How well do first-principles methods describe C26H16O2 (P21/c)?

Volume
- calculated, r2SCAN+D3(BJ)-ATM: 9.713 Å³/atom
- calculated, PET-OMat-S+D3(BJ) (machine-learned potential): 9.774 Å³/atom
- calculated, r2SCAN+D4: 9.661 Å³/atom
- calculated, r2SCAN+D3(BJ): 9.58 Å³/atom
- calculated, HSE06+D3: 9.886 Å³/atom
- lab: 10.26 Å³/atom (296 K, diffraction)